DFT results

r2SCAN meta-GGA gives Zr2Mn3P [P63/mmc] a site magnetic moment (max.) of 3.02 Bohr magnetons, a magnetization of 0.00 T, a magnitude of the spin polarization at the Fermi level of 0.0 % and a ferromagnetic stabilization energy relative to the lowest competing magnetic order of -63 meV per magnetic atom. r2SCAN meta-GGA gives IrNaO$_{4}$Rb [#8] a site magnetic moment (max.) of 0.29 Bohr magnetons, a magnetization of 0.00 T and a ferromagnetic stabilization energy relative to the lowest competing magnetic order of -3 meV per magnetic atom. DFT (PBE) predicts that C14 Fe$_{2}$Ti has a site magnetic moment (max.) of 1.68 Bohr magnetons, a magnetization of 0.79 T, a magnitude of the spin polarization at the Fermi level of 14 % and a ferromagnetic stabilization energy relative to the lowest competing magnetic order of 3 meV per magnetic atom. As measured, it has an ordered moment of 1.4 μB (for Fe, the largest, on the 6h site, at 4 K). r2SCAN+U gives Co$_{2}$MgMnO$_{4}$ [#3] a site magnetic moment (max.) of 4.22 Bohr magnetons, a magnetization of 0.44 T and a ferromagnetic stabilization energy relative to the lowest competing magnetic order of -51 meV per magnetic atom. r2SCAN+U predicts that F$_{2}$FeO$_{2}$Sn [#65] has a site magnetic moment (max.) of 3.40 Bohr magnetons, a magnetization of 0.00 T and a ferromagnetic stabilization energy relative to the lowest competing magnetic order of -9 meV per magnetic atom. r2SCAN+rVV10 predicts that Ba$_{2}$EuI$_{2}$O$_{2}$ [#139] (remark: the magnetic order is undecided) has a site magnetic moment (max.) of 6.51 Bohr magnetons, a magnetization of 0.42 T, a magnitude of the spin polarization at the Fermi level of 71 % and a ferromagnetic stabilization energy relative to the lowest competing magnetic order of 1 meV per magnetic atom. r2SCAN+U predicts that KO$_{8}$V$_{4}$ [#12] has a site magnetic moment (max.) of 1.38 Bohr magnetons. DFT (PBE) gives AlCrCu$_{2}$Ni$_{4}$ [#139] a site magnetic moment (max.) of 2.54 Bohr magnetons, a magnetization of 0.39 T, a magnitude of the spin polarization at the Fermi level of 69 % and a ferromagnetic stabilization energy relative to the lowest competing magnetic order of 113 meV per magnetic atom.